Relaxed structures from a DFT study of interstitial P in AlAs (F-43m)

They can include metastable forms, forms that only their symmetry keeps from distorting, and reference structures, such as a clean host or a free molecule. Many lattices were held, and may come from another functional.

A supercell with the defect (32 Al, 32 As and 1 P atoms, charge -1), relaxed in r2SCAN:
65
Lattice="0 11.3537 0 -11.3537 0 0 0 0 11.3537" pbc="T T T"
Al -5.712 5.717 0.018
Al -8.497 8.489 0.002
Al -2.85 8.531 0.012
Al -3.076 3.1 0.238
As -9.976 1.423 1.372
As -7.115 4.265 1.427
As -9.927 7.096 1.428
As -4.273 7.112 1.435
As -7.094 9.941 1.405
As -1.376 9.888 1.437
As -1.41 4.349 1.474
As -4.396 1.456 1.558
Al -8.545 -0.001 2.804
Al -2.827 0.004 2.807
Al -0.013 2.834 2.825
Al -8.524 5.686 2.84
Al -5.685 8.542 2.847
Al -5.762 2.864 2.924
Al -2.856 5.717 2.874
Al -0.006 8.482 2.857
As -9.934 4.255 4.245
As -9.943 9.933 4.249
As -7.106 1.376 4.267
As -1.419 1.419 4.255
As -4.266 4.265 4.277
As -7.096 7.103 4.258
As -1.418 7.084 4.272
As -4.243 9.941 4.256
Al -8.457 2.851 5.619
Al -5.643 -0.001 5.707
Al -2.83 2.837 5.684
Al -11.345 5.689 5.665
Al -5.678 5.686 5.685
Al -8.508 8.536 5.67
Al -2.84 8.489 5.659
Al -0.003 11.349 5.691
As -9.823 1.434 6.985
As -4.211 1.423 7.137
As -7.084 4.255 7.095
As -1.427 4.306 7.076
As -9.919 7.098 7.08
As -4.266 7.096 7.088
As -7.087 9.933 7.104
As -1.443 9.879 7.059
Al -11.181 2.98 8.343
Al -5.663 2.834 8.528
Al -8.504 5.689 8.506
Al -2.831 5.716 8.521
Al -11.337 8.524 8.498
Al -5.695 8.482 8.522
Al -8.529 11.349 8.519
Al -2.742 0.023 8.564
P -0.639 1.049 9.155
As -7.093 1.419 9.935
As -9.914 4.306 9.943
As -4.312 4.349 9.925
As -7.111 7.084 9.933
As -1.418 7.124 9.933
As -4.275 9.887 9.891
As -9.897 9.879 9.958
As -2.275 1.086 10.791
Al -5.645 0.004 11.342
Al -0.048 0.023 11.258
Al -8.523 2.837 11.346
Al -0.005 5.716 11.347

A supercell with the defect (108 Al, 108 As and 1 P atoms, charge -1), relaxed in r2SCAN:
217
Lattice="0 17.0306 0 -17.0306 0 0 0 0 17.0306" pbc="T T T"
Al -8.511 2.837 0.006
Al -11.355 5.672 0
Al -5.733 5.742 0.019
Al -14.185 8.521 -0.002
Al -8.537 8.53 0.01
Al -2.851 8.534 0.012
Al -11.342 11.347 0.002
Al -5.688 11.355 0.008
Al -8.515 14.196 0.005
Al -2.84 14.185 0.001
Al -3.094 3.115 0.255
As -15.664 1.424 1.363
As -9.94 1.417 1.417
As -12.784 4.253 1.41
As -7.123 4.281 1.437
As -15.607 7.11 1.423
As -9.95 7.101 1.424
As -4.278 7.124 1.439
As -12.767 9.934 1.422
As -7.112 9.94 1.43
As -1.421 9.941 1.428
As -15.599 12.748 1.428
As -9.94 12.779 1.423
As -4.264 12.765 1.425
As -12.783 15.605 1.411
As -7.086 15.618 1.41
As -1.378 15.553 1.43
As -1.421 4.369 1.487
As -4.417 1.467 1.579
Al -14.236 0.003 2.794
Al -2.832 0.002 2.791
Al -11.366 2.835 2.833
Al -0.024 2.837 2.815
Al -14.198 5.673 2.834
Al -11.36 8.518 2.843
Al -0.002 8.523 2.845
Al -14.188 11.344 2.842
Al -8.523 11.366 2.845
Al -2.847 11.355 2.849
Al -11.363 14.199 2.837
Al -5.676 14.198 2.837
Al -8.517 17.027 2.833
Al -8.54 5.689 2.85
Al -2.858 5.742 2.894
Al -5.697 8.532 2.858
Al -0.008 14.142 2.853
Al -5.791 2.873 2.952
As -12.798 1.409 4.234
As -1.431 1.419 4.241
As -15.624 4.252 4.245
As -15.621 15.603 4.245
As -4.249 15.618 4.248
As -7.161 1.407 4.323
As -9.951 4.255 4.264
As -4.275 4.281 4.285
As -12.779 7.095 4.256
As -7.11 7.098 4.271
As -1.419 7.13 4.295
As -15.609 9.934 4.264
As -9.939 9.938 4.261
As -4.268 9.94 4.274
As -1.426 12.748 4.287
As -12.774 12.772 4.256
As -7.1 12.781 4.261
As -9.939 15.611 4.254
Al -11.365 0.001 5.663
Al -0.006 0 5.66
Al -14.2 2.836 5.664
Al -8.548 2.843 5.71
Al -2.844 2.837 5.672
Al -11.362 5.68 5.677
Al -5.689 5.689 5.701
Al -0.002 5.672 5.677
Al -14.192 8.515 5.675
Al -8.523 8.522 5.684
Al -2.848 8.53 5.698
Al 0.001 11.345 5.689
Al -11.355 11.36 5.677
Al -5.684 11.366 5.685
Al -14.195 14.198 5.665
Al -8.517 14.2 5.678
Al -2.843 14.197 5.677
Al -5.671 17.027 5.679
As -15.615 1.416 7.089
As -9.939 1.403 7.101
As -4.255 1.417 7.102
As -12.774 4.252 7.087
As -7.102 4.255 7.112
As -1.42 4.251 7.096
As -15.609 7.095 7.088
As -9.937 7.094 7.099
As -4.263 7.101 7.111
As -12.77 9.935 7.093
As -7.1 9.938 7.101
As -1.418 9.931 7.103
As -15.606 12.775 7.089
As -9.933 12.775 7.095
As -4.261 12.779 7.101
As -12.772 15.607 7.087
As -7.093 15.61 7.101
As -1.419 15.616 7.094
Al -8.501 0.001 8.527
Al -2.832 0 8.528
Al -17.028 2.833 8.519
Al -11.332 2.841 8.493
Al -5.672 2.835 8.527
Al -14.188 5.68 8.502
Al -8.515 5.68 8.523
Al -2.838 5.672 8.517
Al -17.024 8.517 8.506
Al -11.352 8.518 8.513
Al -5.682 8.517 8.521
Al -2.841 11.346 8.503
Al -14.187 11.359 8.508
Al -8.515 11.36 8.517
Al -17.026 14.192 8.508
Al -11.35 14.197 8.511
Al -5.675 14.199 8.525
Al -14.193 17.024 8.506
As -12.719 1.403 9.881
As -1.409 1.416 9.949
As -15.602 4.268 9.92
As -9.926 4.252 9.936
As -4.249 4.253 9.945
As -12.765 7.092 9.927
As -7.094 7.094 9.941
As -1.419 7.109 9.917
As -15.601 9.931 9.922
As -9.931 9.934 9.932
As -4.26 9.934 9.928
As -1.41 12.744 9.902
As -12.766 12.774 9.928
As -7.094 12.772 9.936
As -15.61 15.608 9.93
As -9.925 15.607 9.934
As -4.249 15.605 9.945
As -7.073 1.409 9.959
Al -14.101 2.852 11.262
Al -17.022 5.706 11.33
Al -11.341 5.68 11.35
Al -14.18 8.519 11.341
Al -2.837 8.521 11.346
Al -17.021 11.35 11.341
Al -5.681 11.344 11.349
Al -11.347 11.359 11.348
Al -2.83 14.139 11.326
Al -14.187 14.191 11.349
Al -5.633 0.003 11.398
Al -8.503 2.835 11.362
Al -2.821 2.836 11.372
Al -5.673 5.673 11.359
Al -8.514 8.515 11.353
Al -8.503 14.197 11.356
Al -17.028 17.016 11.379
Al -11.344 17.024 11.355
As -15.475 1.437 12.637
As -1.44 15.536 12.733
As -9.927 1.416 12.777
As -4.202 1.424 12.826
As -12.759 4.268 12.763
As -7.084 4.252 12.785
As -1.42 4.317 12.751
As -15.601 7.11 12.762
As -9.927 7.095 12.77
As -4.261 7.11 12.769
As -12.76 9.931 12.763
As -7.103 9.933 12.77
As -1.417 9.938 12.763
As -4.267 12.748 12.76
As -15.598 12.757 12.76
As -9.927 12.774 12.767
As -12.769 15.608 12.772
As -7.083 15.603 12.782
Al -16.842 2.974 14.003
Al -8.498 0 14.198
Al -2.738 0.012 14.243
Al -11.357 2.833 14.189
Al -5.653 2.837 14.216
Al -14.168 5.706 14.184
Al -8.515 5.672 14.194
Al -2.833 5.715 14.201
Al -17.021 8.53 14.182
Al -11.345 8.516 14.186
Al -5.684 8.523 14.194
Al -14.179 11.349 14.183
Al -8.527 11.344 14.191
Al -2.837 11.355 14.19
Al -5.692 14.142 14.201
Al -17.018 14.179 14.179
Al -11.346 14.192 14.187
Al -14.218 17.016 14.19
P -0.644 1.049 14.837
As -12.787 1.416 15.601
As -7.08 1.419 15.624
As -15.589 4.317 15.613
As -9.935 4.251 15.612
As -4.326 4.369 15.613
As -12.755 7.109 15.611
As -7.134 7.13 15.611
As -1.421 7.133 15.613
As -15.602 9.938 15.609
As -9.941 9.931 15.61
As -4.266 9.941 15.613
As -12.741 12.744 15.602
As -7.126 12.748 15.618
As -1.415 12.763 15.608
As -15.572 15.536 15.632
As -9.933 15.616 15.612
As -4.268 15.553 15.57
As -2.279 1.105 16.471
Al -0.05 0.012 16.931
Al -11.366 0 17.025
Al -5.629 0.002 17.024
Al -14.21 2.836 17.013
Al -0.009 5.716 17.025
Al 0.002 11.355 17.029
Al -14.164 14.139 17.022

A supercell with the defect (32 Al, 32 As and 1 P atoms, charge -1), relaxed in HSE06 with r2SCAN's correction to the forces for the k-mesh:
65
Lattice="0 11.3524 0 -11.3524 0 0 0 0 11.3524" pbc="T T T"
Al -5.709 5.715 0.019
Al -8.491 8.488 0.003
Al -2.848 8.535 0.01
Al -3.069 3.098 0.231
As -9.973 1.424 1.376
As -7.115 4.265 1.429
As -9.925 7.097 1.43
As -4.272 7.114 1.434
As -7.09 9.944 1.402
As -1.374 9.887 1.438
As -1.409 4.348 1.474
As -4.395 1.464 1.557
Al -2.824 0.011 2.798
Al -0.013 2.835 2.826
Al -8.523 5.686 2.841
Al -5.684 8.543 2.846
Al -8.543 11.35 2.804
Al -5.764 2.866 2.926
Al -2.857 5.715 2.871
Al -0.006 8.481 2.861
As -9.934 4.254 4.247
As -7.108 1.374 4.27
As -1.42 1.419 4.255
As -4.267 4.265 4.277
As -7.097 7.104 4.259
As -1.419 7.078 4.273
As -9.945 9.934 4.252
As -4.24 9.944 4.252
Al -8.459 2.85 5.621
Al -0.006 -0.001 5.695
Al -2.831 2.838 5.682
Al -11.343 5.686 5.668
Al -5.679 5.686 5.685
Al -8.508 8.536 5.67
Al -2.842 8.488 5.653
Al -5.642 11.35 5.705
As -9.83 1.438 6.992
As -4.214 1.424 7.135
As -7.085 4.254 7.096
As -1.431 4.304 7.079
As -9.921 7.099 7.083
As -4.268 7.097 7.087
As -7.09 9.934 7.106
As -1.447 9.876 7.057
Al -11.192 2.974 8.354
Al -8.533 -0.001 8.521
Al -5.664 2.835 8.527
Al -8.507 5.686 8.505
Al -2.833 5.719 8.519
Al -11.337 8.528 8.499
Al -5.699 8.481 8.521
Al -2.751 0.018 8.555
P -0.643 1.028 9.157
As -7.094 1.419 9.935
As -9.917 4.304 9.945
As -4.312 4.348 9.923
As -7.111 7.078 9.933
As -1.419 7.125 9.933
As -4.276 9.887 9.888
As -9.895 9.876 9.962
As -2.284 1.065 10.798
Al -5.636 0.011 11.338
Al -0.04 0.018 11.265
Al -8.521 2.838 11.345
Al -0.004 5.719 11.347

A supercell with the defect (32 Al, 32 As and 1 P atoms, charge -1), relaxed in PBEsol with r2SCAN's correction to the forces for the k-mesh:
65
Lattice="0 11.3638 0 -11.3638 0 0 0 0 11.3638" pbc="T T T"
Al -5.711 5.719 0.021
Al -8.489 8.495 0.003
Al -2.85 8.548 0.009
Al -3.059 3.112 0.218
As -9.981 1.425 1.379
As -7.122 4.269 1.431
As -9.929 7.11 1.434
As -4.275 7.124 1.434
As -1.37 9.898 1.44
As -7.089 9.96 1.399
As -1.402 4.356 1.474
As -4.393 1.478 1.552
Al -2.824 0.019 2.791
Al -0.012 2.838 2.83
Al -8.53 5.694 2.845
Al -5.688 8.555 2.847
Al -8.552 11.357 2.805
Al -5.774 2.871 2.933
Al -2.861 5.719 2.87
Al -0.004 8.485 2.87
As -4.239 9.96 4.248
As -7.116 1.366 4.275
As -1.422 1.42 4.259
As -9.944 4.258 4.252
As -4.272 4.269 4.281
As -7.103 7.114 4.262
As -1.42 7.076 4.279
As -9.957 9.946 4.261
Al -8.467 2.853 5.626
Al -2.844 8.495 5.648
Al -0.007 0.003 5.706
Al -2.836 2.84 5.686
Al -11.354 5.686 5.681
Al -5.686 5.694 5.689
Al -8.517 8.547 5.676
Al -5.646 11.357 5.711
As -9.848 1.449 7.008
As -4.22 1.425 7.14
As -7.093 4.258 7.103
As -1.442 4.306 7.092
As -9.931 7.108 7.091
As -4.275 7.11 7.088
As -7.102 9.946 7.116
As -1.453 9.887 7.061
Al -11.223 2.974 8.382
Al -8.547 0.003 8.53
Al -5.671 2.837 8.534
Al -8.522 5.686 8.513
Al -2.838 5.736 8.524
Al -11.347 8.542 8.506
Al -5.711 8.485 8.527
Al -2.761 0.014 8.556
P -0.633 0.986 9.156
As -7.1 1.42 9.945
As -4.315 4.357 9.925
As -7.12 7.076 9.943
As -1.419 7.139 9.942
As -4.281 9.898 9.893
As -9.933 4.306 9.965
As -9.902 9.887 9.975
As -2.306 1.034 10.829
Al -5.632 0.019 11.347
Al -0.033 0.014 11.283
Al -8.527 2.84 11.359
Al -0.001 5.736 11.361
